With GFN1-xTB (tight binding), we obtain for zinc-blende Si0.5Ge0.5 a VRH shear modulus G of 39.11 GPa, a Young's modulus (Voigt–Reuss–Hill average) of 100.2 GPa and a total-energy difference E − E_Cm of 1.63 meV per atom.
With DFT-PBE, we obtain for Ta3Se2 [Aem2] (on the lattice of Ta3S2) an avg. NN distance r_NN of 2.561 Å and a mean first-shell distance at the Se site of 2.566 Å.
With DFT-PBE, we obtain for zinc-blende ZnS ((001)-plane biaxial strain: -2.4%) a lowest zone-center optical phonon frequency (negative if imaginary) of 271.2 cm⁻¹.
Calculations on KScHf2O6 [Amm2, #38] with PBE+U (remark: doubtful) yield a m_e* of 2.12 mₑ.
With DFT-HSE06, we obtain for Zn3SSe2 [Cmcm] a calculated band-gap energy of 1.54 eV.
Calculations on ordered Cd0.25Zn0.75Te [Amm2, #38] (uniaxial [001] strain of +2.4%) with PBE+D3 yield a mean atomic volume of 30.2 Å^3/atom.
Calculations on fluorite-type NiSi2 with DFT (LDA) yield a DOS near E_F (about ±0.2 eV) of 0.290 states/eV per atom and an average v_F of 6.595 10⁵ m/s.
With DFT-PBE, we obtain for SnSb [P4/mmm] (+1.5% uniaxial strain along [110], other dimensions held) a DOS near E_F (about ±0.2 eV) of 0.582 states/eV per atom and a longitudinal stress in uniaxial tension (+) or compression (−) of 1.129 GPa.
With DFT-PBEsol, we obtain for W3Mo4 [R-3m, #166] a mean atomic volume of 15.9 Å^3/atom.
With DFT-r2SCAN, we obtain for AlN [P63/mmc, #194] a ΔE relative to the WZ phase of 340.3 meV per atom.
Calculations on LiInW2O8 [C2/c, #15] (+4.5% [100]/[010] shear strain) with DFT-PBEsol yield an avg. NN distance r_NN of 1.885 Å, a d_min(W–first shell) of 1.788 Å and a maximum distance from W to its first-shell neighbors of 2.221 Å.
With DFT-r2SCAN, we obtain for VCuI2F [P2/m, #10] a magnetic moment per atom of 0.00 μ_B/atom.
Calculations on 1T-HfSe2 with DFT (LDA) (remark: without LO-TO splitting) yield a highest Γ-point phonon frequency of 220 cm⁻¹.
With PET-OMat-S (machine-learned potential), we obtain for VSiC2 [P63mc] a mean atomic volume of 11.1 Å^3/atom.
Calculations on scacchite (MnCl2) with rVV10 (remark: not the ground state) yield a magnetic moment per atom of 1.67 μ_B/atom.
Calculations on Al4TeSeS2 [P3m1, #156] with PET-OMAD-S+D3(BJ) (machine-learned potential) (remark: without LO-TO splitting) yield a highest Γ-point phonon frequency of 469 cm⁻¹.
Calculations on AuGaSi [F-43m, #216] with RPBE yield a mean atomic volume of 19.4 Å^3/atom.
Calculations on CsGeI2Br [Fmmm, #69] with DFT (LDA) (remark: doubtful) yield a m_e* of 0.16 mₑ.
In experiments on unstrained InSb (cubic, F-43m), the band gap is 0.18 eV (300 K). Calculations on InSb [Pmmn, #59] ((100)-plane biaxial strain: -0.5%) with DFT-r2SCAN yield a calculated band-gap energy of 0.00 eV.
In experiments on GaP (F-43m), the volume is 20.24 Å³/atom (diffraction). Calculations on 3C-GaP with GFN1-xTB (tight binding) yield a mean atomic volume of 22.5 Å^3/atom.
With PBE+D3(BJ), we obtain for rhombohedral InSe (uniaxial [0001] strain of +1%) a mean atomic volume of 29.5 Å^3/atom.
With vdW-DF, we obtain for LiSb [P4/mmm, #123] a Debye temperature derived from elastic moduli of 182.9 K.
With PW91+U, we obtain for a sheet of Cu2WS4 (+4% uniaxial strain in its plane, at right angles to a shortest lattice vector) (remark: doubtful) a m_e* of 1.23 mₑ.
Calculations on ordered Sn1.5Ge1.5N4 [R-3m, #166] with DFT-PBE yield a bulk modulus B_0 of 178 GPa.